Simulation summary

VSi [Fm3̄m] by PET-OMAD-S (machine-learned potential) (remark: without LO-TO splitting) => highest-frequency Γ mode without LO–TO splitting 436 cm-1
NbGaC₂ [P6₃mc], (112̄0) in-plane biaxial strain of +3%, no out-of-plane cell relaxation by MACE-MPA-0 (machine-learned potential) (remark: doubtful: it relaxed to a cell whose proportions differ from the given one's by over 8%; without LO-TO splitting) => highest-frequency Γ mode without LO–TO splitting 474 cm-1
W₅TaN₆ [Cm] by PET-OMat-S (machine-learned potential) (remark: without LO-TO splitting) => highest-frequency Γ mode without LO–TO splitting 563 cm-1
ordered NaBr₀.₇₅Cl₀.₂₅ [Pm3̄m], at 2 GPa by PBEsol (remark: without LO-TO splitting) => highest-frequency Γ mode without LO–TO splitting 195 cm-1
cassiterite (SnO₂) by PBEsol (remark: without LO-TO splitting) => highest-frequency Γ mode without LO–TO splitting 733 cm-1 [lab value: highest zone-centre phonon 776 cm⁻¹ (rutile, B2g Raman)]
AlN [Fm-3m], -3% biaxial strain in the (001) plane by PBE (remark: without LO-TO splitting) => highest-frequency Γ mode without LO–TO splitting 565 cm-1 [lab value: AlN (F-43m): highest zone-centre phonon 646 cm⁻¹ (film, infrared spectroscopic ellipsometry)]
B1 PbS, at 6 GPa by PET-OMAD-S (machine-learned potential) (remark: without LO-TO splitting) => highest-frequency Γ mode without LO–TO splitting 127 cm-1 [lab value: PbS (Fm-3m) at ambient pressure: highest zone-centre phonon 65 cm⁻¹ (at 300 K)]
GaAlP2 [P-4m2] by r2SCAN (remark: without LO-TO splitting) => highest-frequency Γ mode without LO–TO splitting 437 cm-1
GaS, 2D form, uniaxially strained in-plane by +1.6%, normal to a shortest lattice vector, remaining dimensions unchanged by PET-OMat-S (machine-learned potential) (remark: without LO-TO splitting) => highest-frequency Γ mode without LO–TO splitting 340 cm-1
ordered Ba₀.₅Sr₀.₅TiO₃ [Amm2] by PBE (remark: without LO-TO splitting) => highest-frequency Γ mode without LO–TO splitting 686 cm-1
antifluorite K₂Se [Fm3̄m], +3% (001) biaxial strain by PBEsol (remark: without LO-TO splitting) => highest-frequency Γ mode without LO–TO splitting 121 cm-1
ordered CuInS₁.₅Se₀.₅ [C2] by SevenNet-l3i5 (machine-learned potential) (remark: without LO-TO splitting) => highest-frequency Γ mode without LO–TO splitting 294 cm-1
TlSn₃N [Pm3̄m] by PBE (remark: without LO-TO splitting) => highest-frequency Γ mode without LO–TO splitting 88 cm-1
Si by SCAN (remark: without LO-TO splitting) => highest-frequency Γ mode without LO–TO splitting 525 cm-1 [lab value: highest zone-centre phonon 520.2 cm⁻¹ (diamond, single crystal, 298 K, Raman scattering)]
NiW3 [Fm-3m] by MACE-MPA-0 (machine-learned potential) (remark: without LO-TO splitting) => highest-frequency Γ mode without LO–TO splitting 148 cm-1
CuZn2GaS4 [I-42m] by PBEsol (remark: without LO-TO splitting) => highest-frequency Γ mode without LO–TO splitting 350 cm-1
VN [P63/mmc], -1% biaxial strain in the (0001) plane by GFN1-xTB (tight binding) (remark: without LO-TO splitting) => highest-frequency Γ mode without LO–TO splitting 388 cm-1
Cu2InAlO4 [P-3m1] by PBEsol (remark: without LO-TO splitting) => highest-frequency Γ mode without LO–TO splitting 748 cm-1
ordered Sn₀.₂₅Si₀.₇₅ [P3m1], at 1 GPa by GFN1-xTB (tight binding) (remark: without LO-TO splitting) => highest-frequency Γ mode without LO–TO splitting 458 cm-1
AlPtFeMn [F4̄3m] by PBEsol (remark: without LO-TO splitting) => highest-frequency Γ mode without LO–TO splitting 321 cm-1
MoTe₂, 2D form, biaxial strain ε_∥ = -0.5% by LDA (remark: without LO-TO splitting) => highest-frequency Γ mode without LO–TO splitting 296 cm-1
ordered Cs₀.₅Rb₀.₅PbI₃ [P4/mmm] by MACE-MPA-0+D3(BJ) (machine-learned potential) (remark: without LO-TO splitting) => highest-frequency Γ mode without LO–TO splitting 130 cm-1
wolframite WNiO₄, uniaxially strained by +3% along [100], zero transverse strain by PBEsol (remark: not the ground state; without LO-TO splitting) => highest-frequency Γ mode without LO–TO splitting 810 cm-1 [lab value: unstrained WNiO4 (wolframite, monoclinic P2/c): highest zone-centre phonon 890 cm⁻¹ (powder, Raman spectroscopy)]
rutile NiF2 [P42/mnm], +0.8% biaxial strain in the (001) plane by PBEsol (remark: without LO-TO splitting) => highest-frequency Γ mode without LO–TO splitting 480 cm-1
Ni₂Pt₃Fe [Pmmm] by PET-OMat-S (machine-learned potential) (remark: without LO-TO splitting) => highest-frequency Γ mode without LO–TO splitting 233 cm-1
CuPtWTi [P4mm] by EAM (force field) (remark: doubtful: it relaxed to a cell whose proportions differ from the given one's by over 8%; without LO-TO splitting) => highest-frequency Γ mode without LO–TO splitting 253 cm-1
ScInN2 [R-3m], -0.75% biaxial strain in the (0001) plane by PBEsol (remark: without LO-TO splitting) => highest-frequency Γ mode without LO–TO splitting 590 cm-1
NaTaS3 [R3c] by MACE-MPA-0+D3(BJ) (machine-learned potential) (remark: without LO-TO splitting) => highest-frequency Γ mode without LO–TO splitting 476 cm-1
La₂O₃ [P3̄m1], lattice parameters set to Y₂O₃ values by PBEsol (remark: without LO-TO splitting) => highest-frequency Γ mode without LO–TO splitting 521 cm-1
ordered Rb₀.₅K₀.₅Au [Fm3̄m] by PBEsol (remark: without LO-TO splitting) => highest-frequency Γ mode without LO–TO splitting 108 cm-1
PbC3 [P-4m2] by rev-vdW-DF2 (remark: without LO-TO splitting) => highest-frequency Γ mode without LO–TO splitting 853 cm-1
ordered Ga₀.₅Al₀.₅Bi [P4̄m2], uniaxially strained by +2% along [001], zero transverse strain by PET-OMat-S+D3(BJ) (machine-learned potential) (remark: without LO-TO splitting) => highest-frequency Γ mode without LO–TO splitting 287 cm-1